With PBE, we obtain for intermetallic Mg₂PtPb in P6₃/mmc, #194 a density of states within about 0.2 eV of the Fermi energy of 0.198 states/eV per atom. Calculations on a sheet of CoBr2 (on the lattice of CoCl2) with LDA yield a density of states within about 0.2 eV of the Fermi energy of 1.913 states/eV per atom, a DOS spin polarization near EF of -65.47 % and a largest local spin magnetic moment μ_spin of 2.175 μB. With rSCAN, we obtain for titanium tungsten niobium silicide (TiW₂NbSi₄) in Pmm2, #25 (+2% uniaxial strain along [010]) a density of states within about 0.2 eV of the Fermi energy of 0.434 states/eV per atom. Calculations on Al2Ni in P-3m1 with WC yield a density of states within about 0.2 eV of the Fermi energy of 0.384 states/eV per atom and a Fermi velocity averaged over the Fermi surface of 6.300 10⁵ m/s. With LDA, we obtain for ZnNSe3 in C2/m a density of states within about 0.2 eV of the Fermi energy of 0.233 states/eV per atom. Calculations on intermetallic LiPdAl₂ in Fm-3m, #225 with PBE yield a density of states within about 0.2 eV of the Fermi energy of 0.225 states/eV per atom and a Fermi velocity averaged over the Fermi surface of 10.75 10⁵ m/s. With PBEsol, we obtain for an atomically thin sheet of niobium tungsten sulfide (NbWS₄) a density of states within about 0.2 eV of the Fermi energy of 0.447 states/eV per atom. Calculations on TiVO4 in I-4m2 (+2.25% biaxial strain in the (110) plane, other dimensions held) with PBE yield a density of states within about 0.2 eV of the Fermi energy of 0.541 states/eV per atom, a DOS spin polarization near EF of 97.65 % and a largest local spin magnetic moment μ_spin of 0.985 μB. With RPBE, we obtain for SiPb in I-4m2, #119 a density of states within about 0.2 eV of the Fermi energy of 0.462 states/eV per atom and a Fermi velocity averaged over the Fermi surface of 11.87 10⁵ m/s. Calculations on TiTaGe4 in F222 (+1% biaxial strain in the (100) plane, other dimensions held) with PBE yield a density of states within about 0.2 eV of the Fermi energy of 0.358 states/eV per atom, a total energy per atom referenced to zero strain of 3.109 meV/atom and a mean in-plane stress (negative in compression) of 3.222 GPa. With PBEsol, we obtain for IrCo7 in P-6m2 (+1.5% biaxial strain in the (0001) plane) a density of states within about 0.2 eV of the Fermi energy of 0.984 states/eV per atom, a DOS spin polarization near EF of -39.54 %, a largest local spin magnetic moment μ_spin of 1.758 μB, a total energy per atom referenced to zero strain of 7.447 meV/atom and a mean in-plane stress (negative in compression) of 7.695 GPa. With AM05, we obtain for Al₂PCl in R-3m, #166 a density of states within about 0.2 eV of the Fermi energy of 0.407 states/eV per atom. Calculations on chromium nickel selenide (CrNiSe₂) in P-3m1, #164 (at 7.5 GPa) with r2SCAN yield a density of states within about 0.2 eV of the Fermi energy of 0.302 states/eV per atom, a Fermi velocity averaged over the Fermi surface of 3.601 10⁵ m/s, a DOS spin polarization near EF of 98.30 % and a largest local spin magnetic moment μ_spin of 3.049 μB. Calculations on Ni3Sb in Fm-3m (on the lattice of Ni3Al) with r2SCAN yield a density of states within about 0.2 eV of the Fermi energy of 0.526 states/eV per atom, a Fermi velocity averaged over the Fermi surface of 6.271 10⁵ m/s and a largest local spin magnetic moment μ_spin of 0.000 μB. With PBEsol, we obtain for platinum palladium nickel silicide (Pt₂PdNiSi₄) in Pm, #6 (+2% biaxial strain in the (100) plane) a density of states within about 0.2 eV of the Fermi energy of 0.308 states/eV per atom, a total energy per atom referenced to zero strain of 10.22 meV/atom and a mean in-plane stress (negative in compression) of 5.525 GPa. Calculations on intermetallic W₆PtPd in P4/mmm, #123 with r2SCAN yield a density of states within about 0.2 eV of the Fermi energy of 0.713 states/eV per atom. Calculations on AuIn4 in C2/m (+1% biaxial strain in the (100) plane) with PBE yield a density of states within about 0.2 eV of the Fermi energy of 0.398 states/eV per atom. With GFN1-xTB (tight binding), we obtain for an atomically thin sheet of niobium selenide (NbSe₂) a density of states within about 0.2 eV of the Fermi energy of 1.600 states/eV per atom and a mean 2D Young's modulus of 4.20 N/m. Calculations on intermetallic Ru₂CoNiPt₄ in R-3m, #166 (on the lattice of Ru2CoNiAl4) with PBEsol yield a density of states within about 0.2 eV of the Fermi energy of 1.384 states/eV per atom, a DOS spin polarization near EF of -3.91 % and a largest local spin magnetic moment μ_spin of 1.262 μB. With vdW-DF2, we obtain for Mg2Cd in Fm-3m a density of states within about 0.2 eV of the Fermi energy of 0.517 states/eV per atom and a Fermi velocity averaged over the Fermi surface of 9.061 10⁵ m/s. With PBEsol, we obtain for calcite-type VBO₃ in R-3c, #167 (+1% biaxial strain in the (0001) plane) a density of states within about 0.2 eV of the Fermi energy of 0.410 states/eV per atom, a DOS spin polarization near EF of 100 %, a largest local spin magnetic moment μ_spin of 1.904 μB, a total energy per atom referenced to zero strain of 2.236 meV/atom and a mean in-plane stress (negative in compression) of 4.072 GPa. Calculations on intermetallic NiSn in Pnma, #62 with LDA yield a density of states within about 0.2 eV of the Fermi energy of 0.285 states/eV per atom. Calculations on Mn₂GeB in Pmn2₁, #31 with r2SCAN yield a density of states within about 0.2 eV of the Fermi energy of 0.512 states/eV per atom, a DOS spin polarization near EF of -19.88 % and a largest local spin magnetic moment μ_spin of 2.557 μB. With PBE, we obtain for iron cobalt nickel boride (FeCo₂NiB₂) in Cm, #8 a density of states within about 0.2 eV of the Fermi energy of 1.036 states/eV per atom, a DOS spin polarization near EF of -53.48 % and a largest local spin magnetic moment μ_spin of 2.116 μB. With PBE, we obtain for hcp Cd in P6₃/mmc, #194 (+1% biaxial strain in the (0001) plane) (remark: doubtful) a density of states within about 0.2 eV of the Fermi energy of 0.294 states/eV per atom and a total energy per atom referenced to zero strain of 1.497 meV/atom. Calculations on rocksalt ScN with TPSS (remark: doubtful) yield a density of states within about 0.2 eV of the Fermi energy of 0.020 states/eV per atom. With r2SCAN, we obtain for yttrium rhodium silicide (YRh₂Si₂) in I4/mmm, #139 (at 4 GPa) a density of states within about 0.2 eV of the Fermi energy of 0.394 states/eV per atom. When CaAl2 (Fd-3m) is measured, the Young's modulus is 85.5 GPa (nanoindentation) and the C11 is 97 GPa. With PBE, we obtain for C15 CaAl₂ in Fd-3m, #227 a density of states within about 0.2 eV of the Fermi energy of 0.459 states/eV per atom, a G_VRH of 42.40 GPa, a modulus of elasticity (Hill average) of 101.6 GPa, a single-crystal elastic constant C11 of 111.4 GPa, a single-crystal elastic constant C12 of 28.26 GPa and a single-crystal elastic constant C44 of 42.95 GPa. Calculations on vanadium niobium oxide (VNbO₄) in Cmmm, #65 with PBEsol yield a density of states within about 0.2 eV of the Fermi energy of 0.565 states/eV per atom, a DOS spin polarization near EF of 82.54 %, a largest local spin magnetic moment μ_spin of 1.482 μB and an energy per atom referenced to the Pc structure of 17.35 meV/atom. With PBE, we obtain for intermetallic WPb₂ in P6₂22, #180 (-2% biaxial strain in the (0001) plane) a density of states within about 0.2 eV of the Fermi energy of 0.479 states/eV per atom. Calculations on Hf2TiSe4Te2 in P3m1 with LDA yield a density of states within about 0.2 eV of the Fermi energy of 0.326 states/eV per atom. Calculations on tungsten cobalt silicide (WCo₃Si₄) in R3, #146 with PBEsol yield a density of states within about 0.2 eV of the Fermi energy of 0.743 states/eV per atom.